1. Mg$_4$SnSiO$_8$ (space group P3m1): PBEsol computed direct gap E$_g$,dir 2.975 eV
2. C$_4$H$_8$N$_{10}$O$_8$ (space group P$\bar{1}$), +3% (001) biaxial strain: r2SCAN+D3(BJ) lattice parameter a 5.931 Å, b lattice parameter 7.513 Å, c lattice constant 7.909 Å, mass density 1.849 g/cm³, average nearest-neighbor distance ⟨d$_{NN}$⟩ 1.198 Å, shortest center-to-vertex distance in the H coordination polyhedron 1.020 Å [observed: C4H8N10O8 (P-1): a = 5.769, b = 7.321, c = 8.406 Å (single crystal, 296 K, single-crystal X-ray diffraction, on the paper's own axes)]
3. NTe (space group Cmcm), initial space group Cmcm: HSE06 N(E) within ~0.4 eV of E$_F$ 0.176 states/eV per atom
4. BaPdGa$_6$ (space group P4/mmm), +2% (001) biaxial strain: PET-OMAD-S (machine-learned potential) cell volume per atom 20 Å3/atom
5. GaBiSe$_2$ (space group C2/c): PBEsol mass density 7.177 g/cm³, average nearest-neighbor distance ⟨d$_{NN}$⟩ 2.619 Å, lattice parameter a 17.33 Å, b lattice parameter 3.668 Å, c lattice constant 6.419 Å, ∠(a, c) of the conventional cell 97.95 degrees
6. Mn6NiBi2 (space group P-62m), -3% biaxial strain in the (10-10) plane, other dimensions held: HSE03 net magnetization 0.0 μ_B/atom
7. Sr2PdPtAu2Al4 (space group Amm2): r2SCAN mass density 7.818 g/cm³, average nearest-neighbor distance ⟨d$_{NN}$⟩ 2.683 Å, lattice parameter a 6.038 Å, b lattice parameter 6.042 Å, c lattice constant 11.39 Å, mean bond length between the Sr site and its 16 nearest neighbours 3.453 Å
8. C24H12B2N4S4 (space group P-1): rVV10 (remark: without LO-TO splitting) highest optical phonon frequency at Γ 3128 1/cm
9. IrNiCoCu (space group P3m1): SevenNet-l3i5 (machine-learned potential) softest optical mode frequency at q = 0 (negative if unstable) 60.76 1/cm
10. Ta$_5$Sb (space group Cmmm), under 0.5 GPa pressure: PET-MAD-S 1.6 (machine-learned potential) cell volume per atom 18 Å3/atom
11. FeTe$_3$ (space group P2$_1$/m): WC (remark: doubtful: it includes the strain energy of another functional's geometry) E$_f$ 0.0 eV per atom
12. HfAl$_2$F$_8$ (space group C2/m): r2SCAN Debye temperature Θ$_D$ from the average sound velocity 307.8 K
13. Ca4SeTe3 (space group Cmmm): r2SCAN (remark: without LO-TO splitting) highest optical phonon frequency at Γ 242 1/cm
14. YIr$_2$Zn$_3$ (space group P6/mmm): PBEsol N(E) within ~0.2 eV of E$_F$ 0.916 states/eV per atom, Hill-averaged shear modulus G$_H$ 56.15 GPa, Hill Young's modulus E$_H$ 150.0 GPa, single-crystal elastic constant C11 200.5 GPa, single-crystal elastic constant C12 111.6 GPa, single-crystal elastic constant C13 120.2 GPa
15. Pd2CuIn (space group P4/mmm): MACE-MPA-0 (machine-learned potential) Hill-averaged shear modulus G$_H$ 51.40 GPa, Hill Young's modulus E$_H$ 136.1 GPa, single-crystal elastic constant C11 190.1 GPa, single-crystal elastic constant C12 89.70 GPa, single-crystal elastic constant C13 112.6 GPa, single-crystal elastic constant C33 150.6 GPa
16. Hf$_5$Ag$_3$ (space group P4/mmm): PET-OMat-S (machine-learned potential) single-crystal elastic constant C44 60.40 GPa, Poisson's ratio (Hill) 0.315, polycrystalline longitudinal sound velocity 3.706 km s⁻¹, v$_t$ (polycrystal) 1.925 km s⁻¹, Debye temperature Θ$_D$ from the average sound velocity 234.5 K
17. KBaP (space group F$\bar{4}$3m): HSE06 lattice parameter a 7.630 Å, mass density 3.101 g/cm³, average nearest-neighbor distance ⟨d$_{NN}$⟩ 3.304 Å
18. GaBPAs (space group R3m), under biaxial strain of +2.4% in the (0001) plane, other dimensions fixed: r2SCAN softest optical mode frequency at q = 0 (negative if unstable) 113.5 1/cm
19. Cd$_5$ZnS$_3$Te$_3$ (space group Cm): GLLB-SC computed direct gap E$_g$,dir 1.385 eV
20. chalcopyrite silver aluminum disulfide, applied [110]–[001] shear of +3%: HSE06 computed bandgap 3.2 eV [observed: unstrained AgAlS2 (I-42d): band gap 3.13 eV (single crystal, room-temperature gap)]
21. Pt$_2$NiPdGe$_2$ (space group P$\bar{4}$m2): v2-sregTM N(E) within ~0.2 eV of E$_F$ 0.173 states/eV per atom
22. C$_{20}$H$_{14}$S$_2$ (space group P2$_1$/c), under 3 GPa pressure: PET-OMat-S+D3(BJ) (machine-learned potential) (remark: doubtful: it relaxed to a cell whose proportions differ from the given one's by over 8%) cell volume per atom 9 Å3/atom [observed: C20H14S2 (P21/c) at ambient pressure: volume 10.11 Å³/atom (93 K, diffraction)]
23. MgY$_3$Ga$_2$ (space group P4/mmm): HSE06 computed bandgap 0.0 eV
24. MoMn$_2$AlB$_4$ (space group Pmmm): LDA (remark: doubtful: it includes the strain energy of another functional's geometry) E$_f$ -0.4 eV per atom
25. GaSiGe$_2$C$_3$N (space group Pm): LDA computed bandgap 2.2 eV
26. cubic perovskite SrNbO3 (space group Pm-3m): r2SCAN lattice parameter a 4.039 Å, mass density 5.761 g/cm³, average nearest-neighbor distance ⟨d$_{NN}$⟩ 2.187 Å, shortest center-to-vertex distance in the O coordination polyhedron 2.019 Å, longest O–neighbour distance in the first coordination sphere 2.019 Å [observed: a = 4.02 Å (cubic perovskite)]
27. Li$_2$MgBr$_4$ (space group Cmmm), uniaxially strained by +1.6% along [010], zero transverse strain: r2SCAN E$_{strain}$ 0.621 meV/atom, uniaxial tensile stress (negative in compression) 0.535 GPa
28. Pb2CdSnS4 (space group R3m): r2SCANh computed direct gap E$_g$,dir 1.043 eV
29. Sc$_2$GeSe$_4$ (space group Fd$\bar{3}$m): PBE0 computed bandgap 1.9 eV
30. Hg$_4$Sn$_4$PNAs$_6$ (space group P1): PBEsol E$_f$ 0.1 eV per atom
31. CsRbBi3 (space group Fmmm): r2SCAN mass density 5.877 g/cm³, average nearest-neighbor distance ⟨d$_{NN}$⟩ 3.370 Å, lattice parameter a 9.245 Å, b lattice parameter 11.77 Å, c lattice constant 17.56 Å, mean bond length between the Rb site and its 10 nearest neighbours 4.021 Å
32. niobium disulphide (NbS$_2$) (space group R$\bar{3}$m), +2.4% (0001) biaxial strain: LDA computed bandgap 0.0 eV [observed: unstrained NbS2 (P63/mmc): band gap 0 eV (a metal, no gap)]